Ca4Zn4As3PH4 (space group Cm) was studied in PET-OMat-S (machine-learned potential), where its mean atomic volume equals 18 Å^3/atom.
The (10-10) surface plane of Sn₃Rh₂RuMg₃ (space group P-62m, no. 189) (6.5 Å film) was studied in DFT-HSE06 (remark: doubtful: it includes the strain energy of another functional's geometry), where its specific surface energy equals 1.3 J/m2.
Within r2SCAN+D3(BJ), an atomically thin sheet of MgBrAt (space group C2/m, no. 12) (1 layer) is found to have a ΔH_f of -1.5 eV/atom.
Within DFT-r2SCAN, Bi substituting for Si (site 1 of 2) in kyanite (Al2SiO5) (space group P-1) (1 in 4) is found to have a net μ_spin per cell of 1 μB and a largest atomic spin magnetic moment of 0.247 μB.
Within r2SCAN+SOC, chlorine on the carbon site (Cl_{C}) in AlTi₃C (space group R-3m, no. 166) (1 in 7) (remark: doubtful: it includes the strain energy of another functional's geometry) is found to have a substitution energy E_sub of 2.8 eV.
Co₂TiSc (space group P4/mmm, no. 123) was studied in PET-OMat-S (machine-learned potential), where its polycrystalline shear modulus in the Voigt-Reuss-Hill approximation equals 51.10 GPa, its E_Hill equals 135.5 GPa, its elastic stiffness c11 equals 189.5 GPa, its elastic stiffness c12 equals 89.47 GPa, its elastic stiffness c13 equals 105.3 GPa and its elastic stiffness c33 equals 188.7 GPa.
The (110) surface plane of CrMo₃ (space group P4/mmm, no. 123) (8.7 Å film) was studied in DFT-r2SCAN, where its specific surface energy equals 3.0 J/m2.
Ag₁₂Pt₃Ga (space group Im-3m, no. 229) was studied in DFT-r2SCAN, where its ΔH_f equals 0.0 eV/atom.
Al₂Pt₃ (space group P6₃/mmc, no. 194) was studied in MEAM (force field), where its polycrystalline shear modulus in the Voigt-Reuss-Hill approximation equals 64.10 GPa, its E_Hill equals 171.9 GPa, its elastic stiffness c11 equals 281.2 GPa, its elastic stiffness c12 equals 158.6 GPa, its elastic stiffness c13 equals 120.4 GPa and its elastic stiffness c33 equals 267.3 GPa.
Ca₃SbBr₃ (space group Pm-3m, no. 221) was studied in DFT-r2SCAN, where its hole eff. mass (directional harmonic avg.) equals 0.371 mₑ and its median optical transition energy E_med equals 5.597 eV.
Within HISS, the (10-11) surface of SrMg2As2 (space group P-3m1) (6.8 Å film) is found to have an E_vac − E_VBM of 4.4 eV.
M'-TaYbO₄ was studied in DFT-PBEsol, where its mean atomic volume equals 12 Å^3/atom. When it is measured, the volume is 11.96 Å³/atom (diffraction).